First-principles data

We ran HSE06 on rubidium palladium sulfide (Rb2PdS2) [#71] (under uniaxial strain of +0.5% in the [100] direction) and found that its calculated smallest direct gap is 2.786 eV.
When InAl5P4As2 [P3m1] (on the lattice of InAl5P4Sb2) is calculated with PET-MAD-S 1.6 (machine-learned potential) (remark: without LO-TO splitting), the top optical phonon is 426 cm-1.
We ran BLYP on lithium silver chloride (Li3AgCl4) [#160] (+2% (0001) biaxial strain) and found that its volume is 25.1 Å³/atom.
We ran HISS+SOC on intermetallic Zr8FeNiCo2 [#89] and found that its density of states within about 0.4 eV of the Fermi level is 0.658 states/eV per atom and its energy of mixing from Zr4FeCo and Zr4NiCo in the I422 structure is 7.871 meV/atom.
We ran MS-B86bl on intermetallic Au2AgZn [#123] (under 6 GPa pressure) and found that its calculated band gap is 0.00 eV.
When MoSn2S3Te3 [#156] is calculated with r2SCAN-L (remark: doubtful: it includes the strain energy of another functional's geometry), the energy of formation is -0.23 eV/atom.
When intermetallic Cu2Ga [#164] is calculated with MS-PBEl, the energy of formation is -0.12 eV/atom.
When MgCd2HgS4 [P3m1] is calculated with PBEsol (remark: doubtful: two programs disagree under PBEsol), the lattice thermal conductivity along the c axis at 300 K is 2.035 W/(m K).
When KN3 [R-3m] is calculated with BLYP+D3(BJ), the mean electron mass is 1.22 m_e.
We ran PET-MAD-S 1.6+D3(BJ) (machine-learned potential) on PdRb2Cl3Br [#38] and found that its bulk modulus is 14 GPa.
When ThSiSe [#139] (under +4.5% shear between [110] and [001]) is calculated with PBEsol, the mean distance to the nearest neighbour is 2.890 Å, the shortest distance from Si to its first shell of neighbours is 2.797 Å and the longest distance from Si to its first shell of neighbours is 3.069 Å.
We ran r²SCAN on WCs3O3F3 [#146] and found that its bulk modulus is 33 GPa.
We ran r2SCAN+D3(BJ) on RaGa2Br6 [R3] and found that its calculated band gap is 3.63 eV.
We ran revTPSS on tin lead hafnium oxide (SnPbHf2O6) [#160] (remark: doubtful: it includes the strain energy of another functional's geometry) and found that its energy of formation is -2.57 eV/atom.
We ran MACE-MPA-0 (machine-learned potential) on intermetallic HfAg5 [#123] (+1% (001) biaxial strain) (remark: without LO-TO splitting) and found that its top optical phonon is 146 cm-1.
Experimentally, unstrained BN (phase not stated) has a band gap of 6.0 eV. We ran DD-PBE0 on BN [Fmm2] (+2% biaxial strain in the (010) plane, other dimensions held) and found that its calculated band gap is 5.11 eV.
We ran r2SCAN+D3(BJ)-ATM on MoK2OF5 [#107] and found that its largest spin moment on one atom is 0.530 μB.
Experiment gives Si3N4 (amorphous) at ambient pressure a band gap of 5.0 eV (approximate value). When β-silicon nitride [#176] (under 3 GPa pressure) is calculated with PBEsol, the calculated band gap is 4.23 eV.
Experiment gives unstrained InGaZnO4 (R-3m) a band gap of 3.27 eV (powder, optical gap). When InGaZnO4 (IGZO) [#160] (-2% (11-20) biaxial strain) is calculated with HSE06, the calculated smallest direct gap is 3.028 eV.
Measurements on unstrained MgGeO3 (Pbca) find a static permittivity of 6.8 (polycrystal, microwave dielectric measurement). When CaIrO3-type magnesium metagermanate (under uniaxial strain of +0.75% in the [010] direction) is calculated with r²SCAN, the static permittivity is 21.3.
We ran PBEsol on GeSiC2 [P-4m2] (at 4 GPa) and found that its long-wavelength refractive index (mean over directions) is 2.738.
When TaMo2 [P4/mmm] is calculated with PBEsol, the density of states within about 0.4 eV of the Fermi level is 0.537 states/eV per atom.
When AgFr2AsCl6 [#225] is calculated with MS-B86bl, the energy of formation is -1.10 eV/atom.
We ran r2SCAN-L on MgGeAsP [#24] (remark: doubtful) and found that its mean electron mass is 0.16 m_e.
When BaRhAsO6 [P312] (on the lattice of BaRhSbO6) is calculated with mBJ, the net moment is 0.22 μB/atom.
When intermetallic Au2AgSn [#119] is calculated with r²SCAN, the phonon-limited resistivity at 300 K is 15.5 μΩ cm.
When MgHgZn2Se4 [P-4m2] is calculated with HSE06, the calculated band gap is 1.66 eV.
We ran r²SCAN on hafnium tin oxide (Hf3SnO8) [#121] (remark: without LO-TO splitting) and found that its top optical phonon is 728 cm-1.
We ran LDA on Bi2CaSrB2S8 [#8] (remark: doubtful: it includes the strain energy of another functional's geometry) and found that its energy of mixing from SrBiBS4 and CaBiBS4 in the C2/m structure is 9.943 meV/atom.
We ran PBEsol+D3(BJ) on SnSiO4 [#82] (under 7.5 GPa pressure) and found that its volume is 12.0 Å³/atom.
We ran MGGAC on rubidium thorium tin sulfide (Rb2ThSnS4) [#10] and found that its mean electron mass is 0.88 m_e.
When cesium indium selenide (CsInSe2) [#119] (constrained to the CsInTe2 lattice) is calculated with HSE06, the mean distance to the nearest neighbour is 3.046 Å and the mean distance from the Se site to its 2 nearest neighbours is 2.707 Å.